Ge2Cd2SeTe3 (Pmmm) by r²SCAN -> computed energy gap 0.00 eV
Ga5AlP5As (Cm) by HSE06@PBE -> computed energy gap 1.22 eV
InTe (P6_3/mmc), +1.6% uniaxial strain along [11-20] by HSE06@PBE -> computed energy gap 0.60 eV [measured: InTe (P63/mmc): band gap = 1.8 eV (film, 2 layers, scanning tunnelling spectroscopy)]
Al2AsPO8 (P222), -0.8% biaxial strain in the (100) plane by optB88-vdW -> computed energy gap 3.52 eV
W4S7Se (P3m1) by HSE06@PBE -> computed energy gap 1.20 eV
Ga3AlP2As2 (Pm) by LDA -> computed energy gap 1.21 eV
WMo3S3Se5 (Pm) by LDA -> computed energy gap 0.66 eV
Cd4SbB3O10 (Cm) by PBE+D4 -> computed energy gap 1.75 eV
Sn2GeC (P-4m2), at 4 GPa by PBE+D3 -> computed energy gap 0.00 eV
Ga2AlB3N6 (R3) by rev-vdW-DF2 -> computed energy gap 2.21 eV
BaCaTi2O6 (P4/mmm) by PW91 -> computed energy gap 1.82 eV
YScGaN3 (Cm), +3% biaxial strain in the (001) plane by GGA-PBEsol -> computed energy gap 0.62 eV
Li2TaNbO6 (R3) by HSE06+D3(BJ) -> computed energy gap 5.02 eV
BaSnTi2O6 (I4mm) by r²SCAN -> computed energy gap 1.81 eV
Y2InGaO6 (P-6m2), at 8 GPa by LDA -> computed energy gap 2.52 eV
Rb2IBr (P4/mmm) by RPBE -> computed energy gap 3.55 eV